Simulation summary

Task: estimate the HSE06+D3(BJ) result for 1T-niobium(IV) telluride (under 0.5 GPa).
Answer: wavenumber of the lowest-lying optical phonon at the Brillouin zone centre (negative if imaginary) 123.5 1/cm

Q: What does PBEsol+D3(BJ) give for tetragonal strontium acetylide (biaxial ε∥ = -1.5%, (001) plane)?
A: The volume is 18 A^3/atom.
In experiments on unstrained SrC2 (I4/mmm), the volume is 19.09 Å³/atom (diffraction).

Q: What does r²SCAN+D4 give for CuPS3 (P42/mnm, No. 136) (under uniaxial strain of +2.4% in the [001] direction) (remark: without LO-TO splitting)?
A: The ω_max(Γ) is 570 1/cm.

Q: What does PET-OMat-S+D3(BJ) (machine-learned potential) give for Hf3SeS5 (R3, No. 146)?
A: The elastic stiffness constant C44 is 10.76 GPa and the VRH Poisson's ratio is 0.223.

Task: estimate the PBEsol+D3 result for RbCaAs (P4/nmm, No. 129).
Answer: computed band gap Eg 1.4 eV

Q: What does PET-OMat-S (machine-learned potential) give for MgPtNiAl (F-43m, No. 216)?
A: The bulk modulus B0 is 139 GPa.

Task: estimate the r2SCAN result for Na3Li3TePo2 (Imm2, No. 44).
Answer: highest zone-center phonon frequency of the computed cell 261.4 1/cm and E_mix (ref. Na6TePo2 and Li6TePo2, both Immm) 40.75 meV per atom

Task: estimate the PET-OMat-S (machine-learned potential) result for CrNiIrPt (Pmmm, No. 47).
Answer: bulk modulus B0 220 GPa

Task: estimate the HSE06 result for ZrTiGe2Te2 (P4mm, No. 99).
Answer: wavenumber of the lowest-lying optical phonon at the Brillouin zone centre (negative if imaginary) 94.21 1/cm

Task: estimate the PET-MAD-S 1.6 (machine-learned potential) result for Sc2InAl2N5 (R-3m, No. 166).
Answer: ΔHf -1.4 eV atom⁻¹

Q: What does r2SCAN give for CaInCl3 (Cmcm, No. 63)?
A: The ΔHf is -2.0 eV atom⁻¹.

Q: What does WC give for PbGe7 (I-42m)?
A: The density of states N(E) averaged over approximately EF ± 0.2 eV is 0.042 states/eV per atom.